Computed values

## YInAl6O12 (space group No. 1)
MACE-MPA-0 (machine-learned potential) results
GH: 69.37 GPa
aggregate Young's modulus Y (VRH): 181.3 GPa
highest phonon frequency at q = 0 for the cell used in the calculation: 779.7 cm^-1
mixing enthalpy with respect to Cm InAl3O6 and Cm YAl3O6: -0.282 meV atom⁻¹
isotropic Poisson ratio (VRH): 0.306
polycrystalline longitudinal sound velocity: 7.725 km s⁻¹

## Sn2Sc2Te5 (space group No. 8)
PET-MAD-S 1.6 (machine-learned potential) results
GH: 23.25 GPa
aggregate Young's modulus Y (VRH): 57.51 GPa
highest phonon frequency at q = 0 for the cell used in the calculation: 207.7 cm^-1
isotropic Poisson ratio (VRH): 0.237
polycrystalline longitudinal sound velocity: 3.470 km s⁻¹
polycrystalline shear wave velocity: 2.038 km s⁻¹

## Sn3SiC4 (space group P-43m)
PET-MAD-S 1.6 (machine-learned potential) results
GH: 103.7 GPa
aggregate Young's modulus Y (VRH): 255.7 GPa
highest phonon frequency at q = 0 for the cell used in the calculation: 686.2 cm^-1
mixing enthalpy with respect to F-43m SnC and F-43m SiC: 75.02 meV atom⁻¹
isotropic Poisson ratio (VRH): 0.233
empirically predicted hardness HV: 15.66 GPa

## wurtzite InN
MACE-MPA-0 (machine-learned potential) results
GH: 52.08 GPa
aggregate Young's modulus Y (VRH): 135.4 GPa
C11: 189.4 GPa
C12: 87.86 GPa
C13: 69.50 GPa
C33: 183.2 GPa
expt.: C12 = 104 GPa (wurtzite, 300 K); InN (P63mc): C11 = 225 GPa (film, grazing-incidence inelastic x-ray scattering), C13 = 108 GPa (film, grazing-incidence inelastic x-ray scattering), C33 = 265 GPa (film, grazing-incidence inelastic x-ray scattering)

## Hg4SeTe3 (space group Cm)
PET-OMat-S+D3(BJ) (machine-learned potential) results
GH: 11.12 GPa
aggregate Young's modulus Y (VRH): 30.47 GPa
highest phonon frequency at q = 0 for the cell used in the calculation: 151.9 cm^-1
isotropic Poisson ratio (VRH): 0.370
polycrystalline longitudinal sound velocity: 2.634 km s⁻¹
polycrystalline shear wave velocity: 1.196 km s⁻¹

## MgZnSnGeO6 (space group No. 146)
rigid-ion Morse (force field) results
GH: 73.73 GPa
aggregate Young's modulus Y (VRH): 192.0 GPa
C11: 329.7 GPa
C12: 129.2 GPa
C13: 78.90 GPa
C33: 246.9 GPa

## Cd3ZnTeSSe2 (space group No. 8)
Stillinger-Weber (force field) results
GH: 30.32 GPa
aggregate Young's modulus Y (VRH): 77.29 GPa
highest phonon frequency at q = 0 for the cell used in the calculation: 387.9 cm^-1
mixing enthalpy with respect to Cmm2 Cd3ZnS2Se2 and Cmm2 Cd3ZnTe2Se2: 11.70 meV atom⁻¹

## Cd3SSeTe (space group No. 44)
Stillinger-Weber (force field) results
GH: 27.72 GPa
aggregate Young's modulus Y (VRH): 70.27 GPa

## CsRbBa2I6 (space group No. 31)
PET-MAD-S 1.6 (machine-learned potential) results
GH: 5.96 GPa
aggregate Young's modulus Y (VRH): 15.37 GPa
highest phonon frequency at q = 0 for the cell used in the calculation: 125.2 cm^-1
mixing enthalpy with respect to Pnma CsBaI3 and Pnma RbBaI3: 0.436 meV atom⁻¹
isotropic Poisson ratio (VRH): 0.290
polycrystalline longitudinal sound velocity: 2.171 km s⁻¹

## In2SeS (space group No. 31)
MACE-MPA-0+D3(BJ) (machine-learned potential) results
GH: 18.06 GPa
aggregate Young's modulus Y (VRH): 47.30 GPa
isotropic Poisson ratio (VRH): 0.310
polycrystalline longitudinal sound velocity: 3.380 km s⁻¹
polycrystalline shear wave velocity: 1.775 km s⁻¹
Debye temperature from elastic wave velocities: 203.0 K

## NbTi3O8 (space group No. 65)
SevenNet-l3i5 (machine-learned potential) results
GH: 89.88 GPa
aggregate Young's modulus Y (VRH): 235.5 GPa
isotropic Poisson ratio (VRH): 0.310

## CsLaCdN2 (space group No. 36)
PBEsol results
GH: 23.46 GPa
aggregate Young's modulus Y (VRH): 61.70 GPa